Computed values

1. ZrRuPtSi2 (space group I-4m2): r2SCAN density 9.458 g cm⁻³, mean nearest-neighbor separation 2.481 Å, lattice parameter a 3.960 Å, c 9.931 Å, average distance from the Pt site to its 4 nearest neighbors 2.386 Å
2. ScCuS2 (space group P3m1, trigonal): GW (G0W0 from PBE) computed bandgap energy 1.72 eV [measured: band gap 2.05 eV (powder, diffuse reflection spectroscopy)]
3. LiGaAs (space group P63/mmc, hexagonal): PBEsol lowest ω_opt(Γ) (< 0 if imaginary) 64.19 1/cm
4. Al (space group Fm-3m), -1.5% biaxial strain in the (001) plane: PBE+D4 (remark: doubtful: the k-mesh, or the interpolation on it, may be too coarse) volume 15.6 Å³ per atom [measured: unstrained Al (Fm-3m): volume 16.41 Å³/atom (diffraction)]